First-principles data

[r2SCAN+rVV10] PtGeS (Pca21): volume per atom = 16.9 Å3/atom
[r2SCAN+U] Fe2O3 (C2, no. 5): volume per atom = 10.5 Å3/atom [lab value: Fe2O3 (R-3c): volume = 10.06 Å³/atom (diffraction)]
[r²SCAN] TlHgTi6N2 (Fm-3m, no. 225): E_form = -0.92 eV per atom
[r2SCAN+rVV10] Re3TlTe4Cl2 (P-1, no. 2): magnetization M = 0.00 μB/atom
[r2SCAN+rVV10] MgI2 (Pa-3, no. 205): volume per atom = 32.0 Å3/atom [lab value: MgI2 (P-3m1): volume = 34.18 Å³/atom (150 K, diffraction)]
[r²SCAN] MoCrSrO7 (C2/m, no. 12): bulk modulus B = 22 GPa
[r²SCAN] Co4FeY (P-6m2, no. 187): volume per atom = 14.0 Å3/atom
[r²SCAN] LiErMg3O5 (Imm2): volume per atom = 10.3 Å3/atom
[HSE] MgHfN2 (R-3m): E_form = -1.52 eV per atom
[r2SCAN+U] Co2La3SrO8 (Cm, no. 8) (remark: the magnetic order is undecided): max. atomic moment = 2.48 Bohr magnetons, saturation magnetization = 0.19 T, energy of the lowest non-ferromagnetic order relative to the ferromagnetic state = 0.0 meV per magnetic atom
[r²SCAN] ReP4 (Pbca): theoretical bandgap energy = 0.92 eV
[r²SCAN] GdK3F6 (P21/c, no. 14): volume per atom = 18.9 Å3/atom
[r²SCAN] Pb3Ni2Sc3Li3 (P3m1, no. 156): volume per atom = 17.7 Å3/atom
[r²SCAN] ReTiLaKO6 (P42/mmc, no. 131): theoretical density = 6.89 g/cm^3, decomposition energy ΔE_d (compound minus competing phases) = 55 meV atom⁻¹, E_coh per atom = 6.19 eV per atom, D(E_F) = 0.05 per eV per atom
[r²SCAN] SrLi6ON2 (R-3m, no. 166): volume per atom = 10.2 Å3/atom
[r²SCAN] Fe4Na3Sb4 (I4mm, no. 107): magnetization M = 0.00 μB/atom